{"compound": "Ba3Fe2O7", "space_group": "P21/m, monoclinic", "method": "r2SCAN+U", "calculated band gap [eV]": 0.5}
{"compound": "YHCl2", "space_group": "P63/mmc, hexagonal", "method": "HSE06", "calculated band gap [eV]": 5.4}
{"compound": "LiBiTe2", "space_group": "P63mc, hexagonal", "method": "HSE06 with spin-orbit coupling", "calculated band gap [eV]": 0.5}
{"compound": "BaPdS2", "space_group": "Cmcm, orthorhombic", "method": "r2SCAN+rVV10", "calculated band gap [eV]": 0.3}
{"compound": "Ge2H2O3", "space_group": "Fd-3m, cubic", "method": "r2SCAN+rVV10", "calculated band gap [eV]": 4.5}
{"compound": "EuBeSi", "space_group": "P63/mmc", "method": "r2SCAN+rVV10", "calculated band gap [eV]": 0.0}
{"compound": "LiBeN", "space_group": "Pnma, orthorhombic", "method": "HSE06", "calculated band gap [eV]": 4.1}
{"compound": "SiAs2", "space_group": "P-42m", "method": "r2SCAN+rVV10", "calculated band gap [eV]": 0.0}
{"compound": "Tl2PdCl4", "space_group": "P4/mmm, tetragonal", "method": "HSE06", "calculated band gap [eV]": 1.9}
{"compound": "KNbWO6", "space_group": "Ima2, orthorhombic", "method": "r2SCAN+rVV10", "calculated band gap [eV]": 3.7}
{"compound": "Ta6Fe7 mu phase", "method": "PBE", "calculated band gap [eV]": 0.0}
{"compound": "SrNbO2N", "space_group": "I212121, orthorhombic", "method": "r2SCANh", "calculated band gap [eV]": 1.4, "experiment": "SrNbO2N (perovskite, I4/mcm): band gap = 1.8 eV (powder, UV-vis diffuse reflectance spectroscopy)"}
{"compound": "AlSiP3", "space_group": "Pnma", "method": "PBE", "calculated band gap [eV]": 0.3}
{"compound": "CdSb6S8I4", "space_group": "P-1, triclinic", "method": "HSE06", "calculated band gap [eV]": 2.1}
{"compound": "BaSiO3", "space_group": "Pnma, orthorhombic", "method": "HSE06", "calculated band gap [eV]": 5.8}
{"compound": "RbAgGe2S5", "space_group": "P2221, orthorhombic", "method": "HSE06", "calculated band gap [eV]": 2.8}
{"compound": "LiFeW3Cl12", "space_group": "P2", "method": "r2SCAN+U+rVV10", "calculated band gap [eV]": 3.0}
{"compound": "LaSeBr", "space_group": "P21/c, monoclinic", "method": "DD-r2SCANH with spin-orbit coupling", "calculated band gap [eV]": 3.8}
{"compound": "CsWOF5", "space_group": "I4mm, tetragonal", "method": "HSE06+D3", "calculated band gap [eV]": 6.0}
{"compound": "Tb2Ir2CuAl", "space_group": "C2/m, monoclinic", "method": "r²SCAN", "remark": "4f levels left out", "calculated band gap [eV]": 0.0}
{"compound": "double perovskite Ba2CaTeO6", "method": "HSE06", "calculated band gap [eV]": 5.4}
{"compound": "ordered Ba2.5Sr0.5O5C", "space_group": "C2, monoclinic", "method": "GW (G0W0 from r2SCAN)", "calculated band gap [eV]": 6.1}
{"compound": "KTaB2O6", "space_group": "Pmn21", "method": "r²SCAN", "calculated band gap [eV]": 4.2}
{"compound": "O'3-NaNiO2", "space_group": "C2/m, monoclinic", "method": "HSE06+D3", "calculated band gap [eV]": 2.1}